hcp Cu, (0001) surface plane, d_slab = 8.3 Å; DFT (PBE); work function Φ 4.83 eV; vs expt.: Cu (fcc, Fm-3m): work function 4.44 eV (He I UPS)
Ni₂AuBi in Fm-3m, (110) surface plane, d_slab = 4.4 Å; DFT (PBE); work function Φ 4.22 eV